Calculated properties

Fe$_{12}$Mn$_3$Ni (space group Pm$\bar{3}$m, No. 221) was studied in DFT-r2SCAN, where its computed band gap equals 0.0 eV.

BIr (space group P$\bar{6}$m2, No. 187) was studied in DFT-r2SCAN, where its D$_{calc}$ equals 15.68 g cm⁻³, its nearest-neighbor distance averaged over all atoms equals 2.211 Å, its lattice constant a equals 3.033 Å, its lattice parameter c equals 2.700 Å and its average of the 6 shortest interatomic distances from the Ir site equals 2.211 Å. In the lab, it shows a = 2.815, c = 2.823 Å (WC type).

Within DFT-PBEsol, Zn3Al2S5Se (space group R3) is found to have a formation energy per atom of -0.9 eV per atom.

Within PBEsol0+SOC, Cl$_5$H$_6$SeSn$_2$Ta (space group Cmc2$_1$, No. 36) is found to have a computed band gap of 4.0 eV.

AlGaN2 (space group P3m1) (-1.2% uniaxial strain along [11-20]) was studied in DFT-HSE06, where its V/N equals 11 Å³/atom.

FeCoPtNi (space group Pmmm) (+1% biaxial strain in the (001) plane) was studied in DFT-r2SCAN, where its total magnetic moment per atom equals 1.5 μB/atom. When unstrained Fe0.25Co0.25Ni0.25Pt0.25 (alloy, Fm-3m) is measured, the saturation moment per atom is 1.464 μB (magnetization isotherm at 50 K).

Te$_2$Zr (space group R$\bar{3}$m, No. 166) was studied in r²SCAN+D3(BJ), where its elastic constant C$_{13}$ equals 8.87 GPa, its elastic constant C$_{33}$ equals 34.51 GPa, its elastic constant C$_{44}$ equals 4.64 GPa and its VRH Poisson's ratio equals 0.280.

Within DFT-r2SCAN, PSeV (space group Immm, No. 71) ((001)-plane biaxial strain: +0.75%) is found to have a total magnetic moment per atom of 0.3 μB/atom.

Within DFT-r2SCAN, CoCu$_4$Ni$_5$ (space group P4/mmm, No. 123) is found to have a total magnetic moment per atom of 0.4 μB/atom.

Hg$_3$SSe$_4$Zn$_2$ (space group R3m, No. 160) was studied in DFT-HSE06, where its computed minimum vertical band gap equals 0.479 eV.

Within r²SCAN+rVV10, Mo$_2$S$_2$Se$_2$Te$_2$W (space group P3m1, No. 156) (P3m1 ordered phase, 4% dissimilar pairs) (remark: doubtful: a label or description may not fit the structure that was computed) is found to have an energy relative to the P3m1 ordering with 0% unlike pairs of -1.290 meV per atom.

Al$_2$Co$_5$Ni (space group I4/mmm, No. 139) (at the lattice parameters of Fe$_2$Co$_5$Ni) was studied in DFT (LDA), where its computed band gap equals 0.0 eV.

Within DFT-HSE06, C$_6$CoCs$_2$N$_6$Na (space group Fm$\bar{3}$m, No. 225) ((001) biaxial strain, ε$_∥$ = +3.6%, ε$_⊥$ = 0) is found to have a computed band gap of 6.7 eV.

Bi$_2$O$_9$Si$_3$ (space group P6$_3$/m, No. 176) ((10$\bar{1}$0)-plane biaxial strain: -0.75%) was studied in B3PW91, where its computed minimum vertical band gap equals 5.348 eV.

C$_2$V$_2$Zr (space group Immm, No. 71) was studied in DFT-r2SCAN, where its V/N equals 12 Å³/atom.

CaZn (space group Pm-3m) was studied in optB88-vdW, where its formation energy per atom equals -0.3 eV per atom.

Within OFR2, GeTa₂C₂Sn (space group I-4m2) (remark: doubtful: it includes the strain energy of another functional's geometry) is found to have a formation energy per atom of 0.6 eV per atom.

Within DFT-PBEsol, Rb$_3$Te$_4$V (space group I$\bar{4}$3m, No. 217) is found to have a V/N of 40 Å³/atom.

Al$_2$As$_3$Ga$_4$P$_3$ (space group Pm, No. 6) (uniaxial [100] strain of +1.2%) was studied in r²SCAN+D3(BJ), where its computed band gap equals 1.5 eV.

HfSn2ZrSe8 (space group P3m1) was studied in DFT-HSE06, where its computed band gap equals 1.1 eV.

Within CHGNet 0.3.0 (machine-learned potential), Pt$_8$S$_7$Se (space group P1, No. 1) (uniaxial [010] strain of +0.8%) is found to have a strain energy per atom of 0.167 meV per atom and a uniaxial tensile stress (negative in compression) of 0.343 GPa.

Within r²SCAN+rVV10, C$_6$H$_6$Cl$_6$FeO$_9$Ru$_2$ (space group P$\bar{1}$, No. 2) is found to have a lattice constant a of 6.741 Å, a b lattice parameter of 11.69 Å, a lattice parameter c of 12.41 Å, a D$_{calc}$ of 2.488 g cm⁻³, a nearest-neighbor distance averaged over all atoms of 1.412 Å and a shortest H–neighbor distance in the first coordination shell of 0.973 Å. In the lab, C6H6Cl6FeO9Ru2 (P-1) shows a = 6.91, b = 11.773, c = 12.556 Å (single crystal, 120 K, single-crystal X-ray diffraction, on the paper's own axes).

LaVNO (space group P4/mmm) was studied in DFT-r2SCAN, where its highest spin moment of any atom equals 2.504 Bohr magnetons.

Within PET-MAD-S 1.6 (machine-learned potential), MoRu4Al3 (space group Cmmm) (Cmmm order with 42% unlike pairs) is found to have a bulk modulus K of 208 GPa.

Within SCAN, Si$_2$W$_3$Zr (space group Fmm2, No. 42) is found to have an electronic DOS in a window of about ±0.2 eV centered on the Fermi energy of 0.739 states/eV per atom.

Au2Pd2SnBi (space group Cmcm) was studied in DFT-r2SCAN, where its formation energy per atom equals -0.2 eV per atom.

Within rev-vdW-DF2, FeLuNO (space group P4/mmm, No. 123) (up-down-up-down spin configuration) is found to have a total magnetic moment per atom of 0.0 μB/atom.

Au$_2$GaRuSc$_4$ (space group R$\bar{3}$m, No. 166) was studied in DFT-r2SCAN, where its formation energy per atom equals -0.8 eV per atom.

CGe$_2$Ni$_2$Y$_2$ (space group C2/m, No. 12) was studied in BEEF-vdW, where its V/N equals 17 Å³/atom.

Within DFT-HSE06, In$_2$Te (space group Fmm2, No. 42) is found to have an electronic DOS in a window of about ±0.2 eV centered on the Fermi energy of 0.240 states/eV per atom and a ⟨v$_F$⟩ of 7.752 10⁵ m/s.

Within PET-OMat-S (machine-learned potential), Ti2ZrC (space group P63/mmc) (on the lattice of Ti2AlC) is found to have a Hill-averaged shear modulus G$_H$ of 54.57 GPa, an E$_{Hill}$ of 148.6 GPa, an elastic constant C$_{11}$ of 250.1 GPa, an elastic constant C$_{12}$ of 147.7 GPa, an elastic constant C$_{13}$ of 130.5 GPa and an elastic constant C$_{33}$ of 296.6 GPa.

N$_3$Zr$_4$ (space group Cmmm, No. 65) ((001)-plane biaxial strain: -2.4%) was studied in DFT-PBEsol, where its electronic DOS in a window of about ±0.2 eV centered on the Fermi energy equals 0.362 states/eV per atom, its strain energy per atom equals 21.34 meV per atom and its mean in-plane normal stress in the tension-positive convention equals -10.83 GPa.